First-principles data

As measured, YIr2 (Fd-3m) has a = 7.524 Å (C15 Cu2Mg type). r2SCAN meta-GGA gives cubic Laves phase YIr$_{2}$ a cell length a of 7.548 Å. DFT (PBE) predicts that Ta$_{2}$V$_{3}$Si [P6$_{3}$/mmc] has a mean atomic volume of 14.8 Å³ per atom. DFT (PBEsol) predicts that a (010)-oriented Al$_{2}$B$_{2}$N$_{3}$P surface [Cm] (5.4 Å thick film) has an E$_{vac}$ − E$_{VBM}$ of 4.94 eV. In experiments on NiSi (Pnma), a = 5.173, b = 3.338, c = 5.605 Å (diffraction, on the paper's own axes). DFT (PBEsol) predicts that MnP-type NiSi [Pnma] has a cell length a of 5.118 Å, a b-axis length of 3.353 Å and a c-axis lattice parameter of 5.508 Å. BLYP predicts that AuAg$_{3}$ [R-3m] has an electronic density of states near the Fermi level (within about 0.2 eV) of 0.246 states/eV per atom and an avg. Fermi velocity v$_{F}$ of 13.91 10⁵ m/s. PET-OMat-S (machine-learned potential) gives ordered Sb$_{2}$Se$_{1.5}$Te$_{1.5}$ [C2/m] (remark: without LO-TO splitting) a highest phonon wavenumber at q = 0 (without LO–TO splitting) of 185 cm⁻¹. HSE06 hybrid DFT predicts that a free-standing 2D crystal of VNi$_{3}$Te$_{8}$ [C2/m] (layer count 1) has a maximum local spin moment of 1.935 μB. revPBE gives the (110) surface of rock-salt PbTe [Fm-3m] (4.6 Å film) (remark: doubtful: it includes the strain energy of another functional's geometry) a surface energy per unit area of 0.08 J/m2. DFT (PBE) gives Ta substituting for Ti (site 2 of 3) in TiSiC2 [P3m1] (1 in 9) a ΔE$_{sub}$ of 0.77 eV. DFT (PBEsol) gives Se substituting for N (site 2 of 8) in Si3Ge3N8 [Pm] (12.5% Se) a cell length a of 8.123 Å, a b-axis length of 2.996 Å, a c-axis lattice parameter of 8.226 Å, an average distance from the dopant site to its 3 nearest neighbors of 2.552 Å and an atomic volume change ΔΩ/Ω$_{0}$ of 7.023 %. DFT (PBE) gives a (110)-oriented NiCu$_{2}$Al surface [F-43m] (10.1 Å thick film) a vacuum work function of 4.80 eV. AM05 predicts that Lu$_{3}$Sc$_{2}$N$_{5}$ [R-3m] (remark: doubtful: it includes the strain energy of another functional's geometry) has an enthalpy of formation of -1.93 eV/atom. DFT (PBEsol) gives a neutral S vacancy (site 1 of 3) in Cd6ZnS7 [R3] (28-atom cell, from the pure elements) a formation enthalpy of 2.55 eV. HSE06 hybrid DFT predicts that a free-standing 2D crystal of TiPBr [P3m1] (layer count 2) has a calculated E$_{g}$ (direct) of 1.606 eV. HSE06 hybrid DFT predicts that Sb substituting for Sn in NaSnN [P63mc] (25% Sb) (remark: doubtful) has a total spin magnetic moment of the cell of 0.040 μB and a maximum local spin moment of 0.017 μB. PBE+D3(BJ) predicts that Al at the Zn position in ordered Cd$_{0.5}$Zn$_{0.5}$O [P-4m2] (1 out of 8) has a calculated E$_{LUMO}$ − E$_{HOMO}$ of 0.000 eV.